Computed values

LDA predicts that orthorhombic Ni2GaBi (Pmc21) (+2.4% [001] uniaxial strain) has a calculated VBM–CBM gap of 0.00 eV.
r²SCAN predicts that orthorhombic Ag8S (Immm) (starting from the Immm structure) has a density of states within about 0.2 eV of the Fermi energy of 0.157 states/eV per atom.
r²SCAN predicts that YScO3 (I4/mcm) has a heat of formation of -3.67 eV per atom.
r²SCAN gives monoclinic Cu3Zn2Al5 (Cm) (+2.4% [001] uniaxial strain) a density of states within about 0.2 eV of the Fermi energy of 0.256 states/eV per atom.
GGA-PBEsol gives rhombohedral TlAlSSe (R3m) (remark: without LO-TO splitting) a highest optical phonon frequency at Γ of 362 cm⁻¹.
GFN1-xTB (tight binding) gives trigonal Al2GaP2As (P3m1) an average volume per atom of 21.9 A^3/atom.
r²SCAN predicts that tetragonal GeSc2Se2Te2 (I-4m2) (+1.5% [100] uniaxial strain) has a hole effective mass (harmonic mean over directions) of 0.426 m_0, a strain-induced change in total energy of 2.154 meV atom⁻¹ and a uniaxial stress (+ tensile, − compressive) of 1.747 GPa.
GW (G0W0@PBE) predicts that columbite-type tin dioxide (-2.25% [100] uniaxial strain) has a calculated VBM–CBM gap of 2.74 eV. When SnO2 (Pbcn) is measured, the band gap is 3.74 eV (film, optical transmission).
GGA-PBEsol gives rock-salt calcium sulfide (Fm-3m) (remark: without LO-TO splitting) a highest optical phonon frequency at Γ of 230 cm⁻¹. Experimentally, it has a highest zone-centre phonon of 229 cm⁻¹ (single crystal, infrared reflection).
LDA predicts that hexagonal B2NP (P-6m2) has a calculated VBM–CBM gap of 0.37 eV.
GGA-PBEsol predicts that tetragonal Y2PdInPb4 (P4/mmm) has a heat of formation of -0.44 eV per atom.
GGA-PBEsol gives rhombohedral CdSnO3 (cadmium metastannate) (R32) an electron band mass of 0.15 m_0.
r²SCAN gives hexagonal RbAu5 (P6/mmm) (sheared by +3.6% between the [1-100] and [11-20] axes) a ⟨dNN⟩ of 2.879 Å, a shortest Au–neighbor distance in the first coordination shell of 2.784 Å and a largest Au–ligand distance in the first coordination shell of 2.968 Å.
MACE-MPA-0 (machine-learned potential) gives rhombohedral CdHgSe2 (R3m) an average volume per atom of 30.7 A^3/atom.
PET-OMAD-S (machine-learned potential) gives trigonal Ge15Si (P3m1) ((0001) in-plane biaxial strain of +2.4%) an average volume per atom of 23.4 A^3/atom.
GGA-PBEsol gives a 2D form of GeSe (germanium selenide) a lowest optical-branch frequency at the BZ center (negative for an imaginary mode) of 70.81 cm⁻¹.
GGA-PBEsol gives InGaP2 (Pmn21) (+3% shear strain between [001] and [100]) a ⟨dNN⟩ of 2.396 Å, a shortest Ga–neighbor distance in the first coordination shell of 2.345 Å and a largest Ga–ligand distance in the first coordination shell of 2.408 Å.
GFN1-xTB (tight binding) predicts that GeSi5 (P31m) (on the lattice of SnSi5) has a lowest optical-branch frequency at the BZ center (negative for an imaginary mode) of 85.10 cm⁻¹.
GGA-PBE gives cubic LuNiCd3 (Pm-3m) an average volume per atom of 20.2 A^3/atom.
MACE-MPA-0 (machine-learned potential) gives Sr2ScRuO6 (R-3) an average volume per atom of 13.1 A^3/atom.
MACE-MPA-0 (machine-learned potential) gives rhombohedral HfTaNb2N4 (R-3m) a heat of formation of -1.18 eV per atom.
MACE-MPA-0 (machine-learned potential) gives cubic Li2LaCd (Fm-3m) (remark: without LO-TO splitting) a highest optical phonon frequency at Γ of 242 cm⁻¹.
GGA-PBEsol gives tetragonal FeCo2Ni (P4mm) a calculated VBM–CBM gap of 0.00 eV.
GGA-PBEsol predicts that rhombohedral YAuO3 (R32) has a heat of formation of -1.55 eV per atom.